Calculated properties

According to r2SCAN, AuSb4 [I41/a] has a formation energy of 0.18 eV/atom.
At the GW (G₀W₀@r2SCAN) level, orthorhombic PZO (biaxial ε_∥ = +1%, (001) plane) shows a calculated smallest direct gap of 3.734 eV.
At the r2SCAN level, Au3Bi3Te5Se [Cm, monoclinic] (same cell size and shape as In3Bi3Te5Se) shows a mean distance to the nearest neighbour of 2.764 Å and a mean distance from the Au site to its 6 nearest neighbours of 3.130 Å.
According to MGGAC, AuSn4InSb4 [P2, monoclinic] (under 4.5 GPa pressure) has a calculated band gap of 0.00 eV.
At the SevenNet-l3i5 (machine-learned potential) level, Hf3Zr3S2Se10 [Cm, monoclinic] (remark: doubtful: it includes the strain energy of another functional's geometry) shows a formation energy of -1.36 eV/atom.
At the PBEsol level, Ti2Ir [Fd-3m, cubic] shows a density of 9.942 g/cm³, a mean distance to the nearest neighbour of 2.576 Å, a lattice constant a of 11.54 Å and a mean distance from the Ir site to its 6 nearest neighbours of 2.576 Å.
According to rVV10, Pt2Se3 [R-3m] (remark: without LO-TO splitting) has a highest zone-center phonon frequency of 190 cm-1.
According to EAM (force field), Co3PdNi4 [C2/m, monoclinic] (biaxial ε_∥ = +1%, (100) plane) has a volume of 11.6 Å³/atom.
According to PBEsol, W3VN4 [Fmm2, orthorhombic] has a volume of 9.7 Å³/atom.
Experimentally, unstrained SrFeO3 (Pm-3m) has a saturation moment per atom of 0.7 μB (in a saturating field, 4 K, pulsed-field magnetization along [111]). At the PBEsol level, cubic perovskite SrFeO3 [Pm-3m] (+2% biaxial strain in the (001) plane) shows a net magnetic moment of 0.69 μB/atom.
As measured, Co2P (Pnma) has a volume of 10.92 Å³/atom (diffraction). At the PBEsol level, dicobalt phosphide (Co2P) [Fm-3m, cubic] shows a volume of 11.0 Å³/atom.
According to r2SCAN, Li3MgPt4Zn4 [Cm, monoclinic] has a bulk modulus of 116 GPa.